When Co1 Mn2 O4 [Cm, No. 8] is calculated with r2SCAN+U, the crystal density is 5.12 g/cc and the E_hull (compound itself excluded from the hull) is 29 meV per atom.
When Ho1 Rh2 Si2 [I4/mmm, No. 139] is calculated with r2SCAN, the V/N is 16.1 Å³ per atom. Experimentally, Ho1 Rh2 Si2 (I4/mmm) has a volume of 15.94 Å³/atom (diffraction).
When Ba2 Co1 F6 [Fm-3m, No. 225] is calculated with PBEsol+U+V (U and V by linear response), the fundamental gap from Hubbard-corrected PBEsol (PBEsol+U+V) is 5.01 eV.
We ran r2SCAN+U on Cr1 Mn2 O9 Pb2 [P-1, No. 2] and found that its calculated E_gap is 1.75 eV.
When Gd3 Ni1 Rh2 Sn3 [P-62m, No. 189] is calculated with r2SCAN, the largest atomic magnetic moment is 7.08 μB, the magnetic polarization J is 1.34 T, the spin polarization ratio at the Fermi energy (absolute value) is 17 % and the energetic preference for ferromagnetism over the lowest-lying alternative ordering is 0.0 meV per magnetic atom.
When Ba1 H8 Ru1 [I-4m2, No. 119] is calculated with r2SCAN, the crystal density is 3.92 g/cc, the E_hull (compound itself excluded from the hull) is -27 meV per atom and the cohesive energy is 3.03 eV/atom.
We ran HSE06 on Ca1 O4 Sc2 [Cmcm, No. 63] and found that its calculated E_gap is 4.49 eV.
When Cu2 O5 S1 [Fddd, No. 70] is calculated with HSE06, the enthalpy of formation is -1.05 eV/atom. Experimentally, Cu2 O5 S1 (C2/m) has a formation enthalpy of -1.213 eV/atom (single crystal, 298 K).